Simulation summary

monoclinic Cd3STe4Zn2 (space group Cm), under biaxial strain of -3.6% in the (010) plane by r2SCAN -> average volume per atom 29.1 Å³/atom
orthorhombic CdCu4MgO6 (space group Pmm2) by LDA -> average volume per atom 10.1 Å³/atom
Ti2Rh2Co3Ni (space group Fmmm), +2.4% uniaxial strain along [001] by HSE06 -> average volume per atom 12.2 Å³/atom
monoclinic CdCu2SSnTe3 (space group Cm), P = 1.5 GPa by MACE-MPA-0 (machine-learned potential) -> average volume per atom 27.7 Å³/atom
orthorhombic NbPt2 (space group Immm) by MS-PBEl -> average volume per atom 15.5 Å³/atom; vs experiment: volume 15.60 Å³/atom (diffraction)
monoclinic AgKPRb (space group P21/m) by r2SCAN+rVV10 -> average volume per atom 28.9 Å³/atom
tetragonal Ag2CdS4Ti (space group I-4) by MACE-MPA-0 (machine-learned potential) -> average volume per atom 24.3 Å³/atom
MoN (space group Pnma) by r2SCAN -> average volume per atom 10.1 Å³/atom; vs experiment: MoN (P63mc): volume 10.01 Å³/atom (diffraction)
cubic Li3PS4 (space group P-43m) by SevenNet-0 (machine-learned potential) -> average volume per atom 26.8 Å³/atom
orthorhombic CuLa2Zn (space group Pmm2) by PBEsol -> average volume per atom 23.1 Å³/atom
rhombohedral MgPb3S2Se2 (space group R3m) by PET-OMat-S (machine-learned potential) -> average volume per atom 26.1 Å³/atom
trigonal Cd3HgSTe3 (space group P3m1), uniaxial strain ∥ [11-20]: -1.5% by r2SCAN -> average volume per atom 32.6 Å³/atom
Co2Si (space group P63/mmc) by r2SCAN -> average volume per atom 10.3 Å³/atom; vs experiment: Co2Si (Pnma): volume 10.89 Å³/atom (diffraction)
orthorhombic AuCsTe2Zn (space group Cmme) by vdW-DF-cx -> average volume per atom 33.4 Å³/atom
InAl2GaN2Sb2 (space group Pm) by r2SCAN+D3(BJ)+SOC -> average volume per atom 19.4 Å³/atom
FePdNi (space group I4mm) by PBEsol -> average volume per atom 12.2 Å³/atom
rhombohedral PbSSeSr (space group R3m) by LDA -> average volume per atom 26.9 Å³/atom
rhombohedral H6OsTh (space group R-3m) by MS-B86bl -> average volume per atom 8.5 Å³/atom
rhombohedral O6SnTiZn2 (space group R3) by rigid-ion Morse (force field) -> average volume per atom 10.8 Å³/atom
tetragonal BLiSe2 (space group I-42d), P = 1.5 GPa by r2SCAN -> average volume per atom 17.3 Å³/atom
monoclinic Al3AsGaP3 (space group Pm) by PBEsol -> average volume per atom 21.0 Å³/atom
Li2BaSrSb2 (space group P-3m1) by SevenNet-l3i5 (machine-learned potential) -> average volume per atom 30.0 Å³/atom
ScGaAl2N4 (space group Cmmm), -1% biaxial strain in the (100) plane by PBEsol -> average volume per atom 9.2 Å³/atom
wurtzite AlP (space group P63mc), P = 6 GPa by AM05 -> average volume per atom 19.3 Å³/atom
Hg3ZnSe4 (space group R3m), +1% biaxial strain in the (11-20) plane by r2SCANh -> average volume per atom 27.8 Å³/atom
Au3AgZn4 (space group R-3m), at 10 GPa by MACE-MPA-0 (machine-learned potential) -> average volume per atom 15.0 Å³/atom
orthorhombic Pb3S2Se2Zn (space group Pmm2) by PET-OMAD-S (machine-learned potential) -> average volume per atom 25.0 Å³/atom
Cu3Au-type InNi3, uniaxial strain ∥ [110]: +1% by MACE-MPA-0 (machine-learned potential) -> average volume per atom 13.1 Å³/atom
cubic F6MgSn (space group Fm-3m), P = 4 GPa by optB88-vdW -> average volume per atom 15.2 Å³/atom
L12 NbZn3 (space group Pm-3m) by PBEsol -> average volume per atom 14.5 Å³/atom; vs experiment: volume 15.22 Å³/atom (diffraction)
rhombohedral GaLaO3 (space group R-3c) by HISS -> average volume per atom 11.6 Å³/atom; vs experiment: volume 11.91 Å³/atom (diffraction)
alpha-cristobalite O2Si (space group P41212), under biaxial strain of -1% in the (100) plane by HSE06 -> average volume per atom 14.9 Å³/atom; vs experiment: unstrained O2Si (P41212): volume 14.35 Å³/atom (diffraction)